Crystal & Space group & Case & Theory & Remark & Result & experimental value \\
\hline
TiSiC2 & P63mc & - & LDA & - & theoretical smallest direct gap 0.971 eV & - \\
RhBiSe & P213 & - & HSE06 & - & theoretical smallest direct gap 1.067 eV; median of the energy distribution of optical transitions 2.814 eV & - \\
Pd3ZnO6 & Cmmm, orthorhombic & - & CAM-B3LYP & doubtful & theoretical smallest direct gap 4.034 eV; median of the energy distribution of optical transitions 7.054 eV & - \\
Mg2PbZnTe4 & Cm & - & GW (G0W0@HSE06) & - & theoretical smallest direct gap 2.403 eV & - \\
Na5HF4 & C2/m, monoclinic & +1% biaxial (010) strain at constant perpendicular cell length & HSE06 & - & theoretical smallest direct gap 6.648 eV; energy difference ΔE with respect to the unstrained lattice 0.579 meV atom⁻¹; average in-plane stress (σ_xx + σ_yy)/2 (tensile > 0) 1.013 GPa & - \\
monoclinic barium bismuthate & C2/m, monoclinic & - & LDA & doubtful: the gap is so narrow that the bands may be crossed or inverted & theoretical smallest direct gap 0.935 eV & - \\
Sr4AgAuO6 & Cmcm, orthorhombic & at p = 20 GPa & M08-SO & - & theoretical smallest direct gap 5.707 eV & - \\
AlB4P3As2 & R3m, rhombohedral & - & sX-LDA & - & theoretical smallest direct gap 2.065 eV & - \\
Mg3Zn3SeTe5 & P3m1, trigonal & - & PBEsol & - & theoretical smallest direct gap 0.953 eV & - \\
kesterite Ag2ZnSiS4 & - & -1.5% equibiaxial strain in (001) & r2SCANh & - & theoretical smallest direct gap 2.940 eV & unstrained Ag2ZnSiS4 (monoclinic, Pc): band gap = 3.28 eV (direct) \\
ScSeCl7 & P1, triclinic & - & HSE06+D3(BJ) & - & theoretical smallest direct gap 4.208 eV & - \\
Cd5OS4 & I-4m2, tetragonal & - & r2SCANh & - & theoretical smallest direct gap 1.724 eV & - \\
Y3InAlN5 & R3m, rhombohedral & fixed Sc3InAlN5 cell & revTPSS & - & theoretical smallest direct gap 0.996 eV & - \\
indium monosulfide (InS) & Pnnm, orthorhombic & +3.38% [010]/[100] shear strain & r2SCAN & - & theoretical smallest direct gap 2.104 eV & unstrained InS (orthorhombic, Pnnm): smallest direct gap = 2.58 eV (single crystal, 10 K, optical absorption) \\
BaRa2Ga3Si3H3 & R3, rhombohedral & - & rMS-RPBEl & - & theoretical smallest direct gap 1.009 eV & - \\
Rb2Al2BiAsH2 & Pm & -0.8% uniaxial strain along [010] & LDA & - & theoretical smallest direct gap 1.125 eV & - \\
magnesium germanium phosphide (MgGeP2) & I-42d, tetragonal & - & HSE06 & - & theoretical smallest direct gap 2.125 eV; median of the energy distribution of optical transitions 5.130 eV & MgGeP2 (sphalerite, F-43m): band gap = 2.0 eV \\
BaAl2Hf2O8 & P-3 & - & GW (G0W0@PBEsol) & - & theoretical smallest direct gap 6.299 eV & - \\
Sr3Ta2O8 & R-3m, rhombohedral & - & mBJ & - & theoretical smallest direct gap 6.260 eV & - \\
Rb2KCu3Bi2 & R-3m & - & PBEsol & - & theoretical smallest direct gap 1.203 eV & - \\
CuInSiTe4 & I-4, tetragonal & - & HSE06 & - & theoretical smallest direct gap 1.965 eV; Hill-averaged shear modulus G_H 16.81 GPa; modulus of elasticity (Hill average) 41.96 GPa; elastic stiffness coefficient c11 44.58 GPa; elastic stiffness coefficient c12 13.37 GPa; elastic stiffness coefficient c13 23.47 GPa & - \\
lanthanum yttrium oxide (LaYO3) & P-6m2, hexagonal & +1.6% equibiaxial strain in (0001) & LDA & - & theoretical smallest direct gap 1.943 eV & - \\
C6H8O4 & P1, triclinic & at p = 3 GPa & DD-r2SCANH & doubtful: the cell's symmetry or starting geometry may have kept it from a lower structure & theoretical smallest direct gap 6.937 eV & - \\
CdHg3MgSe5 & Imm2, orthorhombic & at p = 3 GPa & PBEsol & doubtful: the gap is so narrow that the bands may be crossed or inverted & theoretical smallest direct gap 0.120 eV & - \\